Calculated properties

Rb4SSe [P4/mmm] by LDA → calculated band gap 1.79 eV
Ge2Sn4SiC [Amm2], +0.8% uniaxial strain along [100] by LDA → volume 23.8 Å³/atom
IrAu2 [I4/mmm] by r2SCAN → net moment 0.28 μB/atom
CuSrLiF6 [P312, No. 149], +2.25% [1-100] uniaxial strain by LDA → volume 12.3 Å³/atom
BaScNi2Si2 [P4mm] by PBEsol → elastic constant C33 48.10 GPa, elastic constant C44 23.56 GPa, Drude plasma energy (mean over directions) 3.215 eV, Drude plasma energy (in the basal plane) 3.760 eV, Drude plasma energy (along c) 1.654 eV, resistivity times mean free path, ρλ (mean over directions) 15.81 10⁻¹⁶ Ω m²
Pb5SnS2Te4 [Cm, No. 8] by TASK → hole mass (harmonic mean over directions) 0.205 m_e
CuPdLaCa [Amm2, No. 38] by PBEsol → calculated band gap 0.00 eV
Hg2MgS3 [Immm, No. 71], same cell size and shape as MgCd2S3 by LDA → density of states within about 0.2 eV of the Fermi level 0.289 states/eV per atom
AlPt3 [Pm-3m, No. 221], +0.8% equibiaxial strain in (110) by r2SCAN+SOC → density of states within about 0.2 eV of the Fermi level 0.622 states/eV per atom, mean Fermi velocity 3.607 10⁵ m/s, energy relative to the unstrained cell 2.429 meV/atom, mean in-plane stress, positive in tension 3.289 GPa
β-TeO3, -0.8% equibiaxial strain in (10-10) by r2SCAN (remark: without LO-TO splitting) → top optical phonon 856 cm-1
SnGe7C4 [P3m1], +0.5% uniaxial strain along [11-20] by r2SCAN → lowest optical phonon at the zone centre (negative if imaginary) 45.53 cm⁻¹
La4SeO3 [Pm-3m] by PBEsol → density 7.147 g/cm³, mean distance to the nearest neighbour 2.706 Å, lattice constant a 5.413 Å, mean distance from Se to its 6 nearest neighbours 2.706 Å, mean distance from O to its 6 nearest neighbours 2.706 Å
ScYLi2Se4 [P2/m, No. 10] by r2SCAN+D3(BJ)-ATM → calculated band gap 1.63 eV
Cd2HgZnSe4 [R3m] by PBEsol → shear modulus (Hill average) 16.81 GPa, Young's modulus (Hill average) 45.67 GPa, elastic constant C11 78.58 GPa, elastic constant C12 40.61 GPa, elastic constant C13 38.52 GPa, elastic constant C33 91.95 GPa
CuCa2O3 [Immm, No. 71], -1% [100] uniaxial strain by mTASK → calculated band gap 0.00 eV; vs experiment: unstrained CuCa2O3 (Immm): band gap = 1.7 eV (electron spectroscopy)
Nb2O2IBr3 [P1, No. 1], +3% [010] uniaxial strain by r2SCAN+D3(BJ) → longest distance from O to its first shell of neighbours 2.053 Å, mean transverse strain -0.836 %
MgSc2Ga [P4/mmm] by r2SCAN → energy of formation -0.37 eV/atom
AlLaH6 [Fm-3m, No. 225] by r2SCAN → volume 15.9 Å³/atom
SrCaNBr [R3m] by PBEsol → static permittivity 14.4
InCuAgSc [F-43m, No. 216] by OFR2 → energy of formation -0.31 eV/atom
MgCd4S4Se [R3m, No. 160] by DSH → calculated band gap 2.38 eV
Ba4SrO5 [I4/m] by PBEsol (remark: without LO-TO splitting) → top optical phonon 301 cm-1
Ni2Ge [P63/mmc], +2% biaxial strain in the (0001) plane, other dimensions held by PBEsol → density of states within about 0.2 eV of the Fermi level 0.634 states/eV per atom, energy relative to the unstrained cell 14.19 meV/atom, mean in-plane stress, positive in tension 9.387 GPa
Ag2H6N2IBr [Pm, No. 6] by r2SCAN → static permittivity 7.1
Cd3HgZn2Se6 [Cm] by PET-OMAD-S (machine-learned potential) → volume 26.3 Å³/atom
Sn5PbSe6 [C2/m, No. 12] by HSE06 → energy of formation -0.43 eV/atom
GaCl2I [C2/m, No. 12], at p = 3 GPa by LDA → volume 26.1 Å³/atom
Cu2Pt5Pd [I4/mmm, No. 139] by PET-OMat-S (machine-learned potential) → shear modulus (Hill average) 60.93 GPa, Young's modulus (Hill average) 166.2 GPa, highest zone-centre vibration of the computed cell 215.6 cm⁻¹, energy of mixing from Pt3Cu and Pd3Cu in the P4/mmm structure -16.16 meV/atom, Poisson's ratio (Hill average) 0.363, longitudinal speed of sound in a polycrystal 4.071 km/s
Co4P4SeS3 [R3] by LDA+U → bulk modulus 178 GPa
Zr2Hg3Cs2S8 [P-1, No. 2] by MACE-MPA-0 (machine-learned potential) → volume 32.8 Å³/atom
Sn2ZrO6 [P-31m, No. 162] by r2SCAN → volume 12.2 Å³/atom
wurtzite BAs, -3% [0001] uniaxial strain by WC → calculated band gap 0.81 eV; vs experiment: unstrained BAs (zincblende, F-43m): band gap = 1.82 eV